We ran r2SCAN meta-GGA on RuBe$_4$ (I4/m) and found that its B$_0$ is 157 GPa.
We ran r2SCAN meta-GGA on NiSbSe (P213) and found that its B$_0$ is 95 GPa.
We ran r2SCAN+rVV10 on CaAg2S2 (P-3m1) and found that its B$_0$ is 70 GPa.
We ran r2SCAN meta-GGA on CaCu$_2$ (Fd$\bar{3}$m) and found that its B$_0$ is 69 GPa.
When Sc$_6$WO$_{12}$ (R$\bar{3}$) is calculated with r2SCAN meta-GGA, the B$_0$ is 181 GPa.
We ran r2SCAN meta-GGA on PdAuO$_2$ (C2/m) and found that its B$_0$ is 125 GPa.
We ran r2SCAN meta-GGA on YMgCd (P$\bar{6}$2m) and found that its B$_0$ is 55 GPa.
When BaNi3V2O8(OH)2 (R-3m) is calculated with r2SCAN+U, the B$_0$ is 102 GPa.
When Ca$_4$Au$_3$Sb (I4/mmm) is calculated with r2SCAN+rVV10, the B$_0$ is 55 GPa.
We ran r2SCAN+rVV10 on Sr2Nb5O9 (P4/mmm) and found that its B$_0$ is 203 GPa.
We ran r2SCAN meta-GGA on NiRh3O6 (P2/m) and found that its B$_0$ is 222 GPa.
When HfTe$_3$ (P2$_1$/m) is calculated with r2SCAN+rVV10, the B$_0$ is 35 GPa. As measured, it has a bulk modulus of 45.3 GPa (295 K, high-pressure synchrotron powder diffraction).
When ZrTiAs2 (P63mc) is calculated with r2SCAN meta-GGA, the B$_0$ is 126 GPa.
When Ti5Sn2 (C2/m) is calculated with GGA-PBEsol, the B$_0$ is 123 GPa.
When Sr2PdGa3 (P-6m2) is calculated with r2SCAN meta-GGA, the B$_0$ is 51 GPa.
We ran r2SCAN meta-GGA on Sc5Ir4Si10 (P4/mbm) and found that its B$_0$ is 153 GPa.
We ran r2SCAN+rVV10 on MgCu2 (Cmcm) and found that its B$_0$ is 98 GPa. When MgCu2 (Fd-3m) is measured, the bulk modulus is 87.99 GPa (298 K, adiabatic).
We ran r2SCAN meta-GGA on Y$_9$In$_3$O$_2$ (P$\bar{3}$m1) and found that its B$_0$ is 72 GPa.
We ran r2SCAN meta-GGA on BaGe$_2$P$_2$ (P4$_2$mc) and found that its B$_0$ is 54 GPa.
We ran r2SCAN meta-GGA on Sc$_6$GeS$_5$ (C2/m) and found that its B$_0$ is 99 GPa.
We ran r2SCAN+rVV10 on NaAsTe$_2$ (C2) and found that its B$_0$ is 21 GPa.
When IrHgIn$_3$ (Pm$\bar{3}$m) is calculated with r2SCAN meta-GGA, the B$_0$ is 67 GPa.
When Y$_5$Sc$_4$Ga$_4$ (I4/m) is calculated with r2SCAN meta-GGA, the B$_0$ is 59 GPa.
When YHfNi (P4/nmm) is calculated with r2SCAN+rVV10, the B$_0$ is 93 GPa.